{"compound": "Al6PtBa", "space_group": "P4/mmm", "method": "r2SCAN meta-GGA", "formation energy [eV/atom]": -0.54}
{"compound": "(011)-oriented Cu4Y3Ge4 surface", "space_group": "Immm", "method": "r2SCAN meta-GGA", "surface energy [J/m2]": 1.36}
{"compound": "CaSrGe", "space_group": "Pnma", "method": "HSE06 hybrid DFT", "calculated least direct gap [eV]": 0.88, "calculated band gap with spin-orbit coupling [eV]": 0.86}
{"compound": "Hf6N", "space_group": "P-31m", "system": "dilute Cu dopant", "method": "r2SCAN meta-GGA", "heat of solution of Cu [eV]": 1.60, "heat of solution of Cu at saturation [eV]": 2.14, "change of volume by one atom of Cu [Å³]": -7.3, "excess of the heat at saturation over that from the element [eV]": 0.54}
{"compound": "(101)-oriented Al2NiMn surface", "space_group": "I4/mmm", "method": "r2SCAN meta-GGA", "work function [eV]": 3.98}
{"compound": "Ta2Ba3O8", "space_group": "R-3m", "method": "HSE06 hybrid DFT", "net magnetic moment [μB/atom]": 0.00}
{"compound": "AlCsSe2", "space_group": "C2/c", "method": "HSE06 hybrid DFT", "calculated band gap [eV]": 3.88}
{"compound": "InSr3P3", "space_group": "Pnma", "measured": "volume = 27.47 Å³/atom (diffraction)", "method": "r2SCAN meta-GGA", "volume [Å³/atom]": 27.8}
{"compound": "Zr2AgCd", "space_group": "P4mm", "method": "r2SCAN meta-GGA", "volume [Å³/atom]": 21.1}
{"compound": "tetragonal Fe8Sr8O23", "measured": "volume = 11.79 Å³/atom (diffraction)", "method": "r2SCAN meta-GGA", "volume [Å³/atom]": 11.6}
{"compound": "SnPd2", "space_group": "Pnma", "measured": "density = 11.08 g/cm³ (paolovite, calculated from cell, X-ray)", "method": "r2SCAN meta-GGA", "density [g/cm³]": 10.90, "energy above competing phases [meV/atom]": -11, "cohesive energy [eV/atom]": 4.33, "states at Fermi level [per eV per atom]": 0.36}
{"compound": "LiNdSn2O6", "space_group": "Pmc21", "method": "HSE06 hybrid DFT", "remark": "4f levels left out", "calculated least direct gap [eV]": 4.06}
{"compound": "Sn2Sc4N", "space_group": "I4/mmm", "method": "r2SCAN meta-GGA", "remark": "the magnetic order is undecided", "net magnetic moment [μB/atom]": 0.09}
{"compound": "Pt5La", "space_group": "P6/mmm", "method": "r2SCAN meta-GGA", "density [g/cm³]": 16.51, "energy above competing phases [meV/atom]": -109, "cohesive energy [eV/atom]": 6.22, "states at Fermi level [per eV per atom]": 0.66}
{"compound": "Ca4Mn3O10", "space_group": "Pbca", "system": "(001) surface", "method": "r2SCAN+U", "remark": "with the H2O split", "adsorption energy of H2O on a metal or metalloid ion [eV]": -1.16, "adsorption energy of H2O on a metal or metalloid ion less that of NH3 [eV]": -0.50}
{"compound": "Bi2SeS2", "space_group": "Pnma", "system": "(100) surface, slab: large", "method": "the study of adsorption in HSE06+D4 (starting from r2SCAN+rVV10's structures)", "adsorption energy of CO by HSE06+D4 [eV]": -0.16}
{"compound": "Pb2As2O5", "space_group": "P21/c", "method": "r2SCAN meta-GGA", "depth of the self-trapped hole's level [eV]": 1.29, "hole self-trapping energy [eV]": 0.49, "depth of the level of a hole self-trapped on O [eV]": 0.00}
{"compound": "β-HfB2O5", "system": "neutral Hf monovacancy, Hf-rich growth conditions", "method": "r2SCAN meta-GGA", "formation energy [eV]": 16.72}
{"compound": "Sc4CSe3", "space_group": "Cmmm", "method": "r2SCAN meta-GGA", "net magnetic moment [μB/atom]": 0.00}
{"compound": "Pt4Pd3Mn", "space_group": "I4/mmm", "method": "r2SCAN meta-GGA", "elongation of the equilibrium shape": 1, "flatness of the equilibrium shape": 1.038, "mean surface energy of the equilibrium shape [J/m²]": 1.75, "formation energy of a 5 nm particle [eV per atom]": -0.054, "sphericity of the equilibrium shape": 0.93}
{"compound": "rock salt ScS", "measured": "volume = 17.23 Å³/atom (diffraction)", "method": "r2SCAN+rVV10", "volume [Å³/atom]": 17.5}
{"compound": "(001)-oriented Ag3RbTe2 surface", "space_group": "C2/m", "method": "HSE06, as a correction to r2SCAN+rVV10", "ionisation energy by HSE06 [eV]": 2.96, "electron affinity by HSE06 at the most stable face [eV]": 1.96}
{"compound": "(100)-oriented AlGaBa2 surface", "space_group": "Cmcm", "method": "r2SCAN meta-GGA", "adsorption energy of F by r2SCAN [eV]": -2.964}
{"compound": "(110)-oriented tetragonal MoO2 surface", "method": "RPBE", "adsorption energy of H by RPBE [eV]": -0.74, "adsorption energy of OH by RPBE [eV]": -0.737, "adsorption energy of H less that of OH by RPBE [eV]": 0.00}
{"compound": "AlMoGe", "space_group": "P3212", "system": "neutral Mo monovacancy, Mo-rich growth conditions", "method": "r2SCAN meta-GGA", "formation energy [eV]": 2.04}
{"compound": "PtZr2Si2", "space_group": "Immm", "method": "r2SCAN meta-GGA", "formation energy [eV/atom]": -1.10}
{"compound": "SeOF2", "space_group": "P21", "method": "HSE06 hybrid DFT", "calculated least direct gap [eV]": 5.96}
{"compound": "wulfenite (MoPbO4)", "method": "HSE06 hybrid DFT", "complexity factor of the electrons in HSE06": 7.3, "electron mass in HSE06, in the lightest direction [mₑ]": 0.76, "electron mass in HSE06, in the heaviest direction [mₑ]": 13.61, "least vertical distance from the electrons' band to the next, near its edge, in HSE06 [eV]": 0.48, "assured complexity factor of the electrons in HSE06": 7.3, "assured density-of-states mass of the electrons in HSE06 [mₑ]": 4.15}
{"compound": "(11-23)-oriented Ag6Pt surface", "space_group": "R-3m", "method": "r2SCAN meta-GGA", "remark": "perhaps lowered by a distortion", "surface energy [J/m2]": 1.11}
{"compound": "CrCa16Si7O32", "space_group": "P1", "method": "r2SCAN meta-GGA", "remark": "the magnetic order is undecided", "largest atomic moment [μB]": 1.42, "magnetisation [T]": 0.03, "lead of parallel spins over the best other order [meV per magnetic atom]": 0.0}
{"compound": "Sn4In7Sr3", "space_group": "Immm", "method": "r2SCAN+rVV10", "density [g/cm³]": 6.34, "energy above competing phases [meV/atom]": 37, "cohesive energy [eV/atom]": 3.12, "states at Fermi level [per eV per atom]": 0.36}
{"compound": "AgB3O5", "space_group": "Pna21", "method": "r2SCAN (on a learned potential's structures, which DFT didn't relax again where its forces were small, with any size correction from that potential's own relaxations)", "migration barrier for interstitial Cu along the easiest path [eV]": 0.713}